First-principles data

Compound; Symmetry; System; observed; Method; Result
NaGeCl3; R3c; -; -; r2SCAN; "volumetric mass density 2.53 g/cm3; E_coh per atom 3.13 eV/atom"
TcIr₃; P6₃/mmc; -; -; PBEsol; bulk resistivity at room temperature 12 micro-ohm cm
BaMgBi2; I4/mmm; wavelength: 633, thickness: 10; -; r2SCAN; "CIE b* -13; CIELAB chroma 14; solar absorption efficiency of a flat surface 54 %; VLT of a 10 nm film 55 %; width of the photon-energy range with indefinite permittivity 1.23 eV"
Bi2CdTe4; R-3m; -; -; derived from perturbation theory for the dielectric response (r²SCAN); "largest principal refractive index 4.66; average Born effective charge of Bi 5.11 e"
ThUOs₄; F4̄3m; -; -; r2SCAN; "largest local moment 2.00 μB; J_s 0.22 T; magnitude of the spin polarization at the Fermi level 38 %"
BaPb2F6; I4/mmm; -; -; HSE06; calculated E_g^dir 6.05 eV
TiWC₂; P6₃/mmc; -; -; PBEsol; net magnetization 0.0 μ_B/atom
LaY; R3̄m; -; -; r2SCAN; "J_s 0.00 T; magnitude of the spin polarization at the Fermi level 0.0 %"
Nb2CuC; P63/mmc; -; -; r²SCAN, from the Fermi surface; ⟨ω_p⟩ 4.31 eV
PbPdF6; R-3; -; -; r²SCAN+rVV10; net magnetization 0.0 μ_B/atom
YCu₂H; P4/nmm; -; -; PBE; net magnetization 0.0 μ_B/atom
KNaCdO2; Pnma; temperature: 300; -; Boltzmann equation in PET-MAD, on a structure that the potential relaxed and DFT didn't; "isotropic average of the lattice thermal conductivity κ_l at 300 K from MLP-based BTE calculations 1.15 W/(m K); lattice thermal conductivity along the most conductive direction at 300 K from the Boltzmann transport equation with a machine-learned potential 1.39 W/(m K); smallest eigenvalue of κ_lat (ML potential, phonon BTE, T = 300 K) 0.81 W/(m K); max-to-min anisotropy ratio of the phonon thermal conductivity at 300 K from BTE calculations with a machine-learned force field 1.72; isotopically pure mean κ_L at 300 K (MLIP, BTE) 1.15 W/(m K); MLIP-BTE average phonon linewidth normalized by frequency at 300 K 4.5 %"
SrPd2Tl2; I4/mmm; wavelength: 633, thickness: 10; -; PBEsol; "minimum plasma energy over polarizations 4.40 eV; reflectance (633 nm) 69 %; quasi-static Q_LSPR (−ε_1/ε_2) at 633 nm 0.95; color coordinate L* 81; color coordinate a* 4; CIE b* 24"
MgGa₂Te₄; I4̄; -; -; r2SCAN; calculated E_g 1.8 eV
LiGaSi2N4; Pmn21; -; -; HSE06; calculated E_g 5.2 eV
bismuth sulfobromide; Pmmn; -; -; r2SCAN; electron band mass 0.22 m0
MgTiB4; P6/mmm; -; -; r2SCAN; "volumetric mass density 3.52 g/cm3; energy relative to competing phases 24 meV per atom; E_coh per atom 5.82 eV/atom; total density of states (TDOS) at E_F 0.13 per eV per atom"
zinc orthotellurate; R3; -; -; r²SCAN+rVV10; electron band mass 0.27 m0
Ti₂TaPd; P4/mmm; -; -; r2SCAN; average volume per atom 16 Å³/atom
molybdenum; P6₃/mmc; -; "Mo (Im-3m): cohesive energy 157 kcal/mol, or 6.81 eV per atom (300 K); Mo (bcc, Im-3m): density 10300 kg/m³"; r2SCAN; "volumetric mass density 9.98 g/cm3; E_coh per atom 5.13 eV/atom; total density of states (TDOS) at E_F 1.141 per eV per atom"
ScRh2Ge2; I4/mmm; -; -; r2SCAN; "volumetric mass density 7.94 g/cm3; energy relative to competing phases 84 meV per atom; E_coh per atom 5.34 eV/atom; total density of states (TDOS) at E_F 0.48 per eV per atom"
potassium iodate; Pc; -; KIO3 (monoclinic): density 3.89 g/cm³ (298 K); r2SCAN; "volumetric mass density 3.99 g/cm3; energy relative to competing phases -95 meV per atom; E_coh per atom 3.12 eV/atom"
CsLi(N₃)₂; Cmcm; -; -; r²SCAN+rVV10; "volumetric mass density 2.50 g/cm3; energy relative to competing phases 70 meV per atom; E_coh per atom 4.08 eV/atom"
zirconium titanate; P2/c; -; ZrTiO4 (columbite-type (alpha-PbO2), disordered cations, Pbcn): bulk modulus 144 GPa (ceramic, 300 K, high-pressure x-ray diffraction); r2SCAN; compression modulus 202 GPa